Computed values

LDA gives the (10-10) facet of wurtzite AlSb (11.3 Å slab) an ionization potential (IP) of 5.05 eV. Experiment gives AlSb (phase not stated) an ionisation energy of 5.22 eV (photothreshold).

HSE06@PBE gives the (11-20) facet of NaBiF₄ in R-3m (4.0 Å slab) an ionization potential (IP) of 7.96 eV.

LDA gives a sheet of ZrS2 in P-3m1 (3 layers) an ionization potential (IP) of 6.45 eV. In the lab, ZrS2 (P-3m1) shows an ionisation energy of 6.9 eV (single crystal, (001) face, photoemission threshold).

RPBE predicts that the (11-20) facet of Ge₂SiC in P3m1 (3.6 Å slab) has an ionization potential (IP) of 4.33 eV.

PBEsol predicts that the (001) facet of KNaTe in Pnma (18.8 Å slab) has an ionization potential (IP) of 3.59 eV.

PBE predicts that the (100) facet of CsPbBr₃ in I4/mcm (7.9 Å slab) has an ionization potential (IP) of 5.72 eV. When CsPbBr3 (Pnma) is measured, the ionisation energy is 5.91 eV (film, UPS).

MS2 predicts that a 2D slab of beta-GaSe in P6₃/mmc (thickness of 3 layers) has an ionization potential (IP) of 5.53 eV. In the lab, GaSe (phase not stated) shows an ionisation energy of 5.4 eV.

LAK gives the (100) facet of argutite (GeO₂) (6.7 Å slab) an ionization potential (IP) of 8.93 eV.